According to MS1, rock-salt indium monoarsenide (space group Fm-3m, cubic) (at 3 GPa) has a calculated Eg of 0.0 eV. When InAs (sphalerite, F-43m) at ambient pressure is measured, the band gap is 0.36 eV (at Γ).
At the GGA-PBEsol level, tetragonal lithium aluminum diselenide (space group I-42d, tetragonal) shows a calculated Eg of 2.9 eV. When LiAlSe2 (Pna21) is measured, the band gap is 3.6 eV (powder, optical band gap).
According to QSGW, KBaP (space group F-43m) (+1.2% biaxial strain in the (110) plane) has a calculated Eg of 2.2 eV.
According to HSEsol, Pb3Zn3S2Te4 (space group P4mm) has a calculated Eg of 0.0 eV.
At the evGW0@PBEsol level, tetragonal carbon diselenide (space group P4_2/mnm, tetragonal) (started as P41212) shows a calculated Eg of 4.9 eV.
According to HSE12s, Au4Ag2Cd3 (space group C2/m) (-0.8% biaxial strain in the (010) plane) has a calculated Eg of 0.0 eV.
According to HSE, monoclinic KLaZr2O6 (potassium lanthanum zirconium oxide) (space group C2/m, monoclinic) has a calculated Eg of 5.3 eV.
At the GGA-PBEsol level, monoclinic ordered Zr0.5Ti1.5CoSi (space group Pm, monoclinic) shows a calculated Eg of 0.0 eV.
According to GGA-PBEsol, ZrVFe2Ir2Ga2 (space group P-4m2) has a calculated Eg of 0.0 eV.
At the DFT-LDA level, BaSrCa2Zn2N4 (space group Amm2) shows a calculated Eg of 0.4 eV.
At the HSE06+D3 level, Zr2SOH2Br2 (space group Pm) shows a calculated Eg of 3.3 eV.
At the r²SCAN+rVV10 level, trigonal Ta3WTi2C6 (tantalum tungsten titanium carbide) (space group P-3m1, trigonal) (-0.5% uniaxial strain along [11-20]) shows a calculated Eg of 0.0 eV.
According to GGA-PBEsol, trigonal AgCu2Al3 intermetallic (space group P-3m1, trigonal) has a calculated Eg of 0.0 eV.
At the HSE level, hexagonal PuKCO5 (space group P6_3/mmc, hexagonal) shows a calculated Eg of 4.5 eV.
At the r²SCAN+rVV10 level, C11H8BrN3O (space group P-1) (at 3 GPa) shows a calculated Eg of 2.2 eV.
According to HSE, rhombohedral WCr4C4N (space group R-3m, rhombohedral) has a calculated Eg of 0.0 eV.